Calculated properties

Q: What does r2SCAN meta-GGA give for Mg1 S1 Sn1 Te1 (space group P4/mmm) (at 2 GPa)?
A: The volume is 25.0 Å³ per atom.

Task: estimate the HSE06+D3(BJ) result for Cl1 Cu1 O1 (space group Pna2<sub>1</sub>).
Answer: volume 17.4 Å³ per atom

Q: What does r2SCAN meta-GGA give for Co4 Mo1 Pt1 (space group F-43m) (biaxially strained by +3% in the (001) plane) (remark: doubtful)?
A: The volume is 12.7 Å³ per atom.

Q: What does r2SCAN meta-GGA give for MnGa2Se4 (space group I-4) (+1% uniaxial strain along [001])?
A: The volume is 25.2 Å³ per atom.
In the lab, unstrained MnGa2Se4 (I-4) shows a volume of 24.76 Å³/atom (diffraction).

Task: estimate the r2SCAN meta-GGA result for Rb2Si2Se5 (space group C2/c) (-1.2% biaxial strain in the (001) plane).
Answer: volume 32.4 Å³ per atom

Task: estimate the DFT (PBEsol) result for InAgSe2 (space group P-421m).
Answer: volume 23.0 Å³ per atom
Experiment gives InAgSe2 (I-42d) a volume of 27.00 Å³/atom (diffraction).

Q: What does r2SCAN meta-GGA give for Ba1 Co1 Ga6 (space group P4/mmm) (at 5 GPa)?
A: The volume is 18.0 Å³ per atom.

Task: estimate the PET-OMat-S+D3(BJ) (machine-learned potential) result for octafluoronaphthalene (C<sub>10</sub>F<sub>8</sub>).
Answer: volume 13.1 Å³ per atom
When C10F8 (P21/c) is measured, the volume is 11.76 Å³/atom (100 K, diffraction).